{"compound": "Hg3MgTe5Zn", "space_group": "R3m", "system": "uniaxially strained by +1.2% along [11-20]", "method": "DFT (r2SCAN)", "average volume per atom [Å³/atom]": 34}
{"compound": "Cu4IrNi", "space_group": "P4/mmm", "method": "SCAN+rVV10", "mean density of states in a window of roughly ±0.2 eV centred on EF [states/eV per atom]": 0.713}
{"compound": "AsSeI", "space_group": "P21/m", "method": "DFT (LDA)", "G_Hill [GPa]": 10.95, "polycrystalline Young's modulus (Hill) [GPa]": 28.44, "isotropic Poisson ratio (VRH)": 0.299}
{"compound": "BrISr", "space_group": "P4/nmm", "method": "DFT (LDA)", "average volume per atom [Å³/atom]": 32}
{"compound": "Cu2I6Te", "space_group": "R-3", "method": "r2SCAN+D3(BJ)", "density [g/cm^3]": 5.317, "mean NN distance [Å]": 2.556, "a-axis lattice constant [Å]": 7.280, "lattice parameter c [Å]": 20.74, "mean first-shell distance at the I site [Å]": 2.502}
{"compound": "Ir2Si3", "space_group": "P-3m1", "method": "HSEsol", "mean density of states in a window of roughly ±0.2 eV centred on EF [states/eV per atom]": 0.184, "G_Hill [GPa]": 61.39, "polycrystalline Young's modulus (Hill) [GPa]": 169.8, "stiffness matrix element C11 [GPa]": 315.3, "stiffness matrix element C12 [GPa]": 230.6, "stiffness matrix element C13 [GPa]": 186.9}
{"compound": "AsNb3", "space_group": "Pm-3n", "method": "MACE-MPA-0 (machine-learned potential)", "remark": "without LO-TO splitting", "highest phonon wavenumber at q = 0 (without LO–TO splitting) [cm^-1]": 224}
{"compound": "Al4CuW", "space_group": "I4/mmm", "method": "DFT-PBEsol", "average volume per atom [Å³/atom]": 17}
{"compound": "Br2ClLa", "space_group": "Cmcm", "method": "HISS", "Debye temperature from elastic wave velocities [K]": 128.9}
{"compound": "BaPb3Se4", "space_group": "Cmmm", "method": "DFT-PBEsol", "lowest optical phonon frequency at Γ (imaginary shown as negative) [cm^-1]": 14.98}
{"compound": "Ag2B2SeTe3", "space_group": "C2", "method": "mBEEF", "remark": "doubtful: it includes the strain energy of another functional's geometry", "formation energy per atom [eV atom⁻¹]": 0.1}
{"compound": "AlCl6Cs2Li", "space_group": "Fm-3m", "system": "+2.25% (111) biaxial strain, out-of-plane dimension fixed", "method": "DFT (r2SCAN)", "lowest optical phonon frequency at Γ (imaginary shown as negative) [cm^-1]": -63.09}
{"compound": "CuInNiPd", "space_group": "I-4m2", "method": "hybrid DFT (HSE06)", "formation energy per atom [eV atom⁻¹]": -0.3}
{"compound": "AsGa3InSb3", "space_group": "Pm", "method": "hybrid DFT (HSE06)", "harmonic mean of the directional hole effective masses [m₀]": 0.096, "E_mix (ref. InGa3Sb4 and InGa3As4, both Pm) [meV per atom]": -2.934}
{"compound": "Al6Ir4NbTa", "space_group": "I4/mmm", "method": "DFT-PBEsol", "formation energy per atom [eV atom⁻¹]": -0.7}
{"compound": "YNiAl2", "space_group": "P4/mmm", "method": "BEEF-vdW", "average volume per atom [Å³/atom]": 18}
{"compound": "MgSSeZn", "space_group": "P-4m2", "method": "r2SCAN+D4", "average volume per atom [Å³/atom]": 22}
{"compound": "CaMg2P2", "space_group": "P-3m1", "method": "B3PW91", "average volume per atom [Å³/atom]": 22}
{"compound": "Bi2BrIZn4", "space_group": "I-4", "method": "DFT (r2SCAN)", "remark": "doubtful", "harmonic mean of the directional hole effective masses [m₀]": 0.162}
{"compound": "Ta4W", "space_group": "R-3m", "system": "uniaxially strained by -4.5% along [11-20]", "method": "DFT (r2SCAN)", "average volume per atom [Å³/atom]": 17}
{"compound": "B2 CuPd", "space_group": "Pm-3m", "system": "at 4 GPa", "method": "DFT (LDA)", "average volume per atom [Å³/atom]": 12, "experimental value": "CuPd (Pm-3m) at ambient pressure: volume = 13.34 Å³/atom (diffraction)"}
{"compound": "wolframite-type nickel tungsten oxide", "system": "+3% (100) biaxial strain, out-of-plane dimension fixed", "method": "PBEsol+DMFT", "remark": "not the ground state", "long-time d-shell moment in the paramagnet (maximum over sites) [Bohr magnetons]": 1.880, "instantaneous d-shell moment (maximum over sites) [Bohr magnetons]": 1.915}
{"compound": "cadmium metatantalate (CdTa2O6)", "space_group": "C2/m", "method": "DFT (r2SCAN)", "remark": "without LO-TO splitting", "highest phonon wavenumber at q = 0 (without LO–TO splitting) [cm^-1]": 853}
{"compound": "AsHf4N2Sb", "space_group": "P-6m2", "method": "SevenNet-l3i5 (machine-learned potential)", "remark": "doubtful: it relaxed to a cell whose proportions differ from the given one's by over 8%", "bulk modulus K [GPa]": 167}